optPBE-vdW run on Rh2AgSi (P4/mmm, #123) finished: enthalpy of formation = -0.39 eV/atom
CHGNet 0.3.0 (machine-learned potential) run on AlGe2Sb (I-42d, #122), (001) biaxial strain, ε = -0.8% (remark: doubtful: it relaxed to a cell whose proportions differ from the given one's by over 8%) finished: atomic volume = 26.3 Å³/atom
PBEsol run on Zn4PbTe5 (Imm2, #44) finished: enthalpy of formation = -0.31 eV/atom
rVV10 run on Sn2ZrF8 (C2/m) finished: calculated minimum direct energy gap = 3.855 eV
HSE06 run on Al2GaN3 (P6_3mc, #186), P = 4 GPa finished: calculated E_gap = 4.74 eV; vs experimental value: Al2GaN3 (alloy, P63mc): band gap = 4.87 eV (film, optical transmittance and reflectance)
MS-PBEl run on Hf2ZrSSe5 (P3m1, #156) finished: calculated minimum direct energy gap = 1.177 eV
HSE06 run on TaNaN2 (I-42d, #122) finished: calculated minimum direct energy gap = 3.835 eV
HSE06 run on BeO (F-43m), +1% biaxial strain in the (110) plane finished: calculated E_gap = 8.59 eV; vs experimental value: unstrained BeO (P63mc): band gap = 10.59 eV (ground-state structure, not zinc-blende)
PBEsol run on CuPdCd2P2 (P-6m2, #187) finished: enthalpy of formation = -0.04 eV/atom
r2SCAN+SOC run on InGaAl3P5 (Imm2) finished: calculated E_gap = 1.85 eV
PBEsol+SOC run on SnRhCo2Y2 (C2/m, #12) finished: net magnetization = 0.10 μ_B/atom
AM05 run on VZrGe (P4/nmm, #129) finished: calculated E_gap = 0.00 eV